We ran DFT-r2SCAN on hexagonal SrZnOTe [P63mc] (ε_biax = +0.75% in the (10-10) plane) and found that its cell volume per atom is 24 Å^3/atom.
We ran DFT-HSE06 on rhombohedral RbCrS2 [R3m] (ε_biax = -2% in the (10-10) plane) and found that its cell volume per atom is 21 Å^3/atom.
We ran PET-OMAD-S (machine-learned potential) on half-Heusler HfIrSb and found that its cell volume per atom is 21 Å^3/atom.
When LuVO4 (I41/amd) is measured, the volume is 12.80 Å³/atom (298 K, diffraction). When scheelite-type lutetium orthovanadate is calculated with DFT (LDA), the cell volume per atom is 11 Å^3/atom.
We ran DFT-PBEsol on cubic FrCsAgInCl6 [F-43m] and found that its cell volume per atom is 28 Å^3/atom.
Experimentally, unstrained BN (F-43m) has a volume of 5.91 Å³/atom (diffraction). When cubic boron nitride [F-43m] (ε_biax = +1% in the (111) plane) is calculated with BLYP+D3(BJ), the cell volume per atom is 6 Å^3/atom.
We ran DFT-r2SCAN on Ti6Nb2MoNi3 [Cmmm] and found that its cell volume per atom is 15 Å^3/atom.
We ran DFT-PBEsol on V3Mo5 [P4/mmm] (-1.5% biaxial strain in the (001) plane) and found that its cell volume per atom is 14 Å^3/atom.